Computed values

Na3Cr6Ag2O12 (space group P-1) was studied in PBE+U, where its volume per atom equals 11.6 Å^3/atom.

Within PET-OMat-S (machine-learned potential), Mg2SSe (space group P3m1) is found to have a volume per atom of 25.0 Å^3/atom.

Measurements on unstrained ZrS (P4/nmm) find a volume of 19.88 Å³/atom (diffraction). ZrS (space group P4/nmm) ((001) plane strained biaxially by -1.5%) was studied in LDA, where its volume per atom equals 16.7 Å^3/atom.

Experiment gives GaAs (F-43m) a volume of 22.59 Å³/atom (diffraction). Within PW91, wurtzite GaAs (space group P63mc) is found to have a volume per atom of 23.7 Å^3/atom.

As measured, unstrained SnSe (Fm-3m) has a volume of 27.27 Å³/atom (diffraction). α-SnSe (space group Pnma) (+1.2% biaxial strain in the (100) plane) was studied in LDA, where its volume per atom equals 26.1 Å^3/atom.

CsK2NiF5 (space group P4/mbm) was studied in PBE+U, where its volume per atom equals 19.2 Å^3/atom.

MnFeCo3Ni3 (space group R-3m) ((0001) plane strained biaxially by -0.8%) was studied in PBEsol, where its volume per atom equals 10.5 Å^3/atom.

Within LDA, In6AlP4As3 (space group R3m) (+1% uniaxial strain parallel to [0001]) is found to have a volume per atom of 25.7 Å^3/atom.

Within PBE, Ga4PN3 (space group P-43m) is found to have a volume per atom of 13.8 Å^3/atom.

Within PET-OMAD-S (machine-learned potential), Al3Ta3N8 (space group P-6) (P = 15 GPa) is found to have a volume per atom of 12.6 Å^3/atom.

ordered Cd0.5Hg0.5Te (space group R3m) was studied in PET-OMAD-S (machine-learned potential), where its volume per atom equals 34.4 Å^3/atom.

MgPtTiO4 (space group Imma) (+1% uniaxial strain parallel to [001]) was studied in MACE-MPA-0 (machine-learned potential), where its volume per atom equals 12.2 Å^3/atom.

Within PBE, ordered BaZr0.5Ti0.5O3 (space group Amm2) ((100) plane strained biaxially by -2%) is found to have a volume per atom of 14.0 Å^3/atom.

When unstrained YbMg2Bi2 (P-3m1) is measured, the volume is 29.57 Å³/atom (173 K, diffraction). YbMg2Bi2 (space group P-3m1) (+1.2% biaxial strain in the (0001) plane) was studied in PBE, where its volume per atom equals 30.6 Å^3/atom.

Within PBE, W4Ag (space group I4/mmm) is found to have a volume per atom of 16.5 Å^3/atom.

Within PBE, ordered Sn0.5Ge0.5O2 (space group Cmmm) is found to have a volume per atom of 11.1 Å^3/atom.

Within LDA, WCo (space group Pm-3m) is found to have a volume per atom of 12.7 Å^3/atom.

Within PBEsol, SnGeSi (space group C2/m) ((001) plane strained biaxially by +0.5%) is found to have a volume per atom of 25.4 Å^3/atom.

Within r2SCAN, ordered Si0.5Ge0.5 (space group Pmma) is found to have a volume per atom of 21.3 Å^3/atom.

When SiC (F-43m) is measured, the volume is 10.35 Å³/atom (diffraction). beta-SiC was studied in PBE+D4, where its volume per atom equals 10.3 Å^3/atom.

Within MACE-MPA-0 (machine-learned potential), GaAlO3 (space group Pnma) is found to have a volume per atom of 9.1 Å^3/atom.

Within LDA, ordered Sn0.5Ge0.5 (space group P63/mmc) (P = 4.5 GPa) is found to have a volume per atom of 21.5 Å^3/atom.

As measured, unstrained TaNO (C2/m) has a volume of 13.51 Å³/atom (diffraction). γ-TaNO (+1.5% uniaxial strain parallel to [010]) was studied in PET-OMAD-S+D3(BJ) (machine-learned potential), where its volume per atom equals 13.3 Å^3/atom.

Within SevenNet-l3i5+D3(BJ) (machine-learned potential), W2Mo2S7Se (space group P3m1) (+1% biaxial strain in the (0001) plane) is found to have a volume per atom of 18.0 Å^3/atom.

ordered Pb3Hg0.5Zn0.5Se4 (space group P2/m) ((001) plane strained biaxially by +2.4%) was studied in MACE-MPA-0 (machine-learned potential), where its volume per atom equals 31.1 Å^3/atom.

As measured, unstrained SiO2 (P3221) has a volume of 12.55 Å³/atom (diffraction). Within PBE, α-quartz SiO2 (space group P3121) ((0001) plane strained biaxially by -1%) is found to have a volume per atom of 13.2 Å^3/atom.

Within r2SCAN, HfOS (space group P213) is found to have a volume per atom of 15.1 Å^3/atom.

CuPt (space group P4/mmm) (at 1.5 GPa) was studied in PBE, where its volume per atom equals 13.8 Å^3/atom.

ordered KCl0.5I0.5 (space group P4/mmm) (P = 1 GPa) was studied in PBE, where its volume per atom equals 32.8 Å^3/atom.

CdMgGe2O6 (space group R3) was studied in MACE-MPA-0 (machine-learned potential), where its volume per atom equals 10.9 Å^3/atom.

Sc2CS (space group P3m1) ((0001) plane strained biaxially by -1.5%) was studied in PBE, where its volume per atom equals 19.7 Å^3/atom.

Experiment gives AgBr (Fm-3m) a volume of 24.07 Å³/atom (diffraction). rock-salt AgBr was studied in PET-OMAD-S (machine-learned potential), where its volume per atom equals 22.9 Å^3/atom.